orthorhombic La3Sc in Imm2, +1.2% uniaxial strain parallel to [010] by LDA (remark: doubtful: the average over energy may be far from the value at the Fermi level itself, and can even change the other way) -> DOS within ~0.2 eV of E_F 1.838 states/eV per atom
orthorhombic TiMoN2 in Pmm2 by vdW-DF-cx -> DOS within ~0.2 eV of E_F 0.077 states/eV per atom
tetragonal CoFe3 in P4/mmm, under biaxial strain of +1.5% in the (001) plane, other dimensions fixed by PBE -> DOS within ~0.2 eV of E_F 0.588 states/eV per atom, average band velocity magnitude at E_F 3.403 10⁵ m/s, spin polarization ratio near the Fermi energy -5.40 %, highest spin magnetic moment among all atomic sites 2.629 μB
La3Si2 in P4/mbm, at 3 GPa by optB86b-vdW -> DOS within ~0.2 eV of E_F 1.084 states/eV per atom
hexagonal TaSnS4 in P-6m2 by PBE+D3(BJ) -> DOS within ~0.2 eV of E_F 0.470 states/eV per atom
cubic AgMo3 in Pm-3m by r²SCAN+rVV10 -> DOS within ~0.2 eV of E_F 0.550 states/eV per atom, average band velocity magnitude at E_F 6.819 10⁵ m/s
hexagonal diamond Sn in P6_3/mmc by LAK -> DOS within ~0.2 eV of E_F 0.024 states/eV per atom
TaMoSe2Te2 in P3m1, +2.4% biaxial strain in the (0001) plane by rev-vdW-DF2 -> DOS within ~0.2 eV of E_F 0.529 states/eV per atom, strain energy E_s 13.35 meV/atom, mean in-plane stress σ_∥ (positive = tensile) 3.710 GPa
monoclinic Co3Pt2 in C2/m, constrained to the Co3Ni2 lattice by LDA (VWN) -> DOS within ~0.2 eV of E_F 1.403 states/eV per atom, spin polarization ratio near the Fermi energy 9.27 %, highest spin magnetic moment among all atomic sites 1.166 μB
trigonal Co3Cu in P-3m1, (11-20) in-plane biaxial strain of +1.5% by SCAN -> DOS within ~0.2 eV of E_F 0.551 states/eV per atom, spin polarization ratio near the Fermi energy -52.47 %, highest spin magnetic moment among all atomic sites 1.824 μB
hexagonal La2Mn2N3Cl3 in P-6m2, constrained to the In2Mn2N3Cl3 lattice by r2SCAN -> DOS within ~0.2 eV of E_F 0.134 states/eV per atom, spin polarization ratio near the Fermi energy 29.97 %, highest spin magnetic moment among all atomic sites 3.785 μB
rock-salt InN in Fm-3m by LDA (remark: doubtful) -> DOS within ~0.2 eV of E_F 0.027 states/eV per atom
monoclinic BaNaP6 in Cm by r²SCAN+D3(BJ) -> DOS within ~0.2 eV of E_F 0.181 states/eV per atom
hcp Co in P63/mmc, +1% uniaxial strain along [0001] by PBEsol -> DOS within ~0.2 eV of E_F 0.861 states/eV per atom, average band velocity magnitude at E_F 3.750 10⁵ m/s, spin polarization ratio near the Fermi energy -62.84 %, highest spin magnetic moment among all atomic sites 1.582 μB, strain energy E_s 1.260 meV/atom, uniaxial tensile stress (negative in compression) 3.945 GPa [lab value: unstrained Co (P63/mmc): ordered moment 1.71 μB (powder, for Co)]
monoclinic Ru2Pd2GeSi3 in Pm by LAK -> DOS within ~0.2 eV of E_F 0.238 states/eV per atom
orthorhombic NbVN2 in Pmm2, under biaxial strain of +1.6% in the (001) plane, other dimensions fixed by WC -> DOS within ~0.2 eV of E_F 0.135 states/eV per atom
hexagonal HfZr3N4 in P-6m2, under biaxial strain of -2.25% in the (0001) plane, other dimensions fixed by LDA (remark: doubtful: the k-mesh, or the interpolation on it, may be too coarse) -> DOS within ~0.2 eV of E_F 0.284 states/eV per atom
trigonal GaIn2N2As in P3m1 by optB86b-vdW -> DOS within ~0.2 eV of E_F 0.097 states/eV per atom
monoclinic FeCo2NiB4 in Pm, under biaxial strain of +2% in the (010) plane, other dimensions fixed by PBEsol (remark: doubtful) -> DOS within ~0.2 eV of E_F 0.296 states/eV per atom
B2 TiCu in Pm-3m, starting model isostructural with CsCl by PBE (remark: doubtful) -> DOS within ~0.2 eV of E_F 0.758 states/eV per atom, spin polarization ratio near the Fermi energy -7.15 %
tetragonal PdCu2AuSn2 in I4mm by PBEsol -> DOS within ~0.2 eV of E_F 0.292 states/eV per atom
TiPt in Pm-3m, on the lattice of HfPt by PBEsol -> DOS within ~0.2 eV of E_F 1.568 states/eV per atom, average band velocity magnitude at E_F 3.534 10⁵ m/s
rhombohedral HfNb4C2N3 in R3m, at 4 GPa by PBE -> DOS within ~0.2 eV of E_F 0.318 states/eV per atom
CSi3 in Pmn21 by PBEsol (remark: doubtful) -> DOS within ~0.2 eV of E_F 0.113 states/eV per atom